crystal & symmetry & method & cell volume per atom [A^3/atom] & measured \\
\hline
Cs2CuNbSe4 & Fddd & r²SCAN+rVV10 & 32.9 & volume 33.39 Å³/atom (293 K, diffraction) \\